First-principles data

With HSE06 hybrid DFT, we obtain for Cu2O (space group Pn-3m) (+1.6% biaxial strain in the (110) plane) a calculated min. direct gap of 1.872 eV. In experiments on unstrained Cu2O (cuprite, Pn-3m), the band gap is 2.17 eV.
Calculations on BiTaSe4 (space group Cmmm) with AM05 yield an E_f of -0.31 eV per atom.
With r2SCAN meta-GGA, we obtain for HfTi2SiO8 (space group Pmmm, no. 47) a direction-averaged hole mass m_h (harmonic mean) of 2.291 m₀.
Calculations on Si2GeO6 (space group C222, no. 21) with r2SCAN meta-GGA yield a m_e* of 0.53 m₀.
Calculations on Ge3C (space group P63mc, no. 186) with GGA-PBE yield a θ_D from elastic constants of 389.1 K.
With GGA-PBEsol, we obtain for NaLiLa2Sn4O12 (space group Pm) a direction-averaged hole mass m_h (harmonic mean) of 2.569 m₀.
With GGA-PBEsol, we obtain for SbAlP2 (space group R3m, no. 160) a V/N of 25.3 Å³/atom.
With rev-vdW-DF2, we obtain for Hf2TaSe6 (space group P-3m1, no. 164) (fixed Hf2VSe6 cell) an average DOS within approximately ±0.2 eV of the Fermi level of 0.305 states/eV per atom.
With HSE06@PBE, we obtain for Li6AsO5Cl (space group F-43m, no. 216) (+2.25% isotropic strain within the (001) plane) a calculated bandgap energy of 5.54 eV.
Calculations on Ti2MnOs (space group Fm-3m) (at 6 GPa) with SevenNet-0 (machine-learned potential) (remark: without LO-TO splitting) yield an ω_max(Γ) of 260 cm^-1.
Calculations on Bi2Sb2SeTe5 (space group Pm, no. 6) with PET-MAD-S 1.6 (machine-learned potential) yield a bulk elastic modulus of 22 GPa.
Calculations on a 2D slab of ZrPtS2Se2 (uniaxial ε = +3% along the shortest lattice translation) with r2SCAN meta-GGA (remark: doubtful) yield an ionization potential (IP) of 6.16 eV.
With LAK, we obtain for Li2SnWO6 (space group P4/m) (at 5 GPa) a direction-averaged hole mass m_h (harmonic mean) of 1.671 m₀.
With GGA-PBEsol, we obtain for Ba (space group Im-3m) a density ρ of 3.926 g/cm³, an average nearest-neighbour interatomic distance of 4.226 angstrom, a unit-cell edge length a of 4.879 angstrom and an average distance from the Ba site to its 8 nearest neighbors of 4.226 angstrom. In the lab, it shows a density of 3.6 g/cm³ (bcc, 293 K) and a = 5.02 Å (bcc).
With GGA-PBEsol, we obtain for CsLaP2O7 (space group P4/mmm, no. 123) (remark: doubtful: it includes the strain energy of another functional's geometry) an E_f of -2.22 eV per atom.
Calculations on TiNbAl4 (space group F222, no. 22) with GGA-PBE yield a net magnetic moment μ of 0.08 μB/atom.